Calculated properties

At the GGA-PBEsol level, orthorhombic BaSrZnP2 [Cmc21, no. 36] (remark: doubtful) shows an average ε∞ of 10.41 and a static refractive index n(0) averaged over directions of 3.227.
According to r²SCAN, RbK2F3 [Immm] has an average ε∞ of 1.941 and a static refractive index n(0) averaged over directions of 1.393.
At the GGA-PBEsol level, CaPtSe6 [P-1] (on the lattice of BaPtSe6) (remark: doubtful) shows an average ε∞ of 12.52 and a static refractive index n(0) averaged over directions of 3.538.
At the GGA-PBEsol level, LuSc3S3O4 [Amm2] shows an average ε∞ of 7.892 and a static refractive index n(0) averaged over directions of 2.809.
At the DFT-LDA level, Cd2Mg2SSe3 [P3m1] (remark: doubtful) shows an average ε∞ of 5.847 and a static refractive index n(0) averaged over directions of 2.418.
At the GGA-PBEsol level, rhombohedral La2ScAlO6 [R-3, no. 148] shows an average ε∞ of 4.994, a static refractive index n(0) averaged over directions of 2.235 and an optical birefringence (extraordinary minus ordinary) of -0.070.
At the r2SCAN+D3(BJ)-ATM level, monoclinic ordered CuZn0.5Cd0.5VO4 [C2/m, no. 12] (remark: doubtful) shows an average ε∞ of 6.145 and a static refractive index n(0) averaged over directions of 2.479.
At the r²SCAN level, SrSc2O4 [Fd-3m] shows an average ε∞ of 3.828, a static refractive index n(0) averaged over directions of 1.956 and an optical birefringence (extraordinary minus ordinary) of 0.000.
According to r2SCAN+D3(BJ), monoclinic ordered In0.25Ga0.25Al0.5P [Cm, no. 8] (-1.5% equibiaxial strain in (001)) has an average ε∞ of 8.310 and a static refractive index n(0) averaged over directions of 2.883.
At the r²SCAN level, monoclinic BaPdO3 [C2/m, no. 12] shows an average ε∞ of 5.364 and a static refractive index n(0) averaged over directions of 2.316.
At the r2SCAN+D3(BJ)-ATM level, orthorhombic BaZnMgTe3 [Cmcm, no. 63] (remark: doubtful) shows an average ε∞ of 8.370 and a static refractive index n(0) averaged over directions of 2.893.
At the r²SCAN level, trigonal Cs2LiAlH6 [P-3m1, no. 164] shows an average ε∞ of 3.159, a static refractive index n(0) averaged over directions of 1.778 and an optical birefringence (extraordinary minus ordinary) of -0.004.
According to GGA-PBEsol, orthorhombic CsRbPbBrI3 [Imm2, no. 44] has an average ε∞ of 4.282 and a static refractive index n(0) averaged over directions of 2.069.
According to GGA-PBEsol, BaSiCl6 [Fm-3m] has an average ε∞ of 2.642, a static refractive index n(0) averaged over directions of 1.625 and an optical birefringence (extraordinary minus ordinary) of 0.000.
At the GGA-PBEsol level, orthorhombic Cs2PdSe2 [Immm, no. 71] (remark: doubtful) shows an average ε∞ of 6.685 and a static refractive index n(0) averaged over directions of 2.586.
According to r2SCAN+D4, tetragonal ordered CsAl0.5Ga0.5F4 [I4/mmm, no. 139] has an average ε∞ of 2.225, a static refractive index n(0) averaged over directions of 1.492 and an optical birefringence (extraordinary minus ordinary) of -0.017.
At the r²SCAN level, rhombohedral BeHgCd2S4 [R3m, no. 160] (remark: doubtful) shows an average ε∞ of 6.076 and a static refractive index n(0) averaged over directions of 2.465.
According to r²SCAN, monoclinic Na3TaSe3S [Cm, no. 8] has an average ε∞ of 3.529 and a static refractive index n(0) averaged over directions of 1.879.
At the r²SCAN level, monoclinic ordered Mg0.5Cd0.5Te [Cm, no. 8] shows an average ε∞ of 6.039 and a static refractive index n(0) averaged over directions of 2.458.
At the HLE16 level, monoclinic Ca4H6BrCl [C2/m, no. 12] (+1.5% equibiaxial strain in (010)) shows an average ε∞ of 4.099 and a static refractive index n(0) averaged over directions of 2.025.
According to DFT-LDA, trigonal CsGaSbH [P3m1, no. 156] (remark: doubtful: the k-mesh, or the interpolation on it, may be too coarse) has an average ε∞ of 11.03.
According to GGA-PBEsol, monoclinic ordered BeZnTe0.5Se1.5 [C2, no. 5] has an average ε∞ of 7.195 and a static refractive index n(0) averaged over directions of 2.682.
According to r²SCAN, cubic ScRhZn4 [F-43m, no. 216] (+1.2% strain applied along the [001] axis) (remark: doubtful) has an average ε∞ of 27.59 and a static refractive index n(0) averaged over directions of 5.253.
According to r²SCAN, tetragonal BaWSe4 [I41/a, no. 88] (remark: doubtful) has an average ε∞ of 6.104 and a static refractive index n(0) averaged over directions of 2.471.
At the GGA-PBEsol level, triclinic KAgCdSeS [P-1, no. 2] shows an average ε∞ of 5.349 and a static refractive index n(0) averaged over directions of 2.313.
At the r²SCAN level, rhombohedral BiAlO3 [R3c, no. 161] shows an average ε∞ of 5.427, a static refractive index n(0) averaged over directions of 2.330 and an optical birefringence (extraordinary minus ordinary) of -0.062.
Measurements on SrTiO3 (Pm-3m) find a refractive index of 2.3853 (at 640 nm). Measurements on SrTiO3 (cubic perovskite, Pm-3m) find an electronic permittivity of 5.1 (single crystal, ellipsometry). At the HLE16 level, SrTiO3 [P21/m] shows an average ε∞ of 3.225 and a static refractive index n(0) averaged over directions of 1.796.
Experimentally, CdSe0.75S0.25 (alloy, P63mc) has a refractive index of 2.38 (film, transmission). At the r²SCAN level, orthorhombic ordered CdSe0.75S0.25 [Amm2, no. 38] (remark: doubtful) shows an average ε∞ of 5.854 and a static refractive index n(0) averaged over directions of 2.420.
According to r²SCAN, monoclinic BaSr3AsSbBr2 [Pm, no. 6] has an average ε∞ of 5.396 and a static refractive index n(0) averaged over directions of 2.323.
According to GGA-PBEsol, tetragonal ordered Ba0.5Sr0.5SnN2 [I-4, no. 82] (+0.5% strain applied along the [110] axis) (remark: doubtful) has an average ε∞ of 6.814 and a static refractive index n(0) averaged over directions of 2.610.
As measured, ZrS2 (P-3m1) has an electronic permittivity of 9.23 (in the basal plane, infrared reflectivity) and a refractive index of 1.74 (at 589 nm, least principal value). According to GGA-PBEsol, orthorhombic ZrS2 [Pbca, no. 61] (remark: doubtful) has an average ε∞ of 13.62 and a static refractive index n(0) averaged over directions of 3.690.
According to AM05, trigonal CsTaTeO6 [P312, no. 149] has an average ε∞ of 3.313, a static refractive index n(0) averaged over directions of 1.820 and an optical birefringence (extraordinary minus ordinary) of -0.328.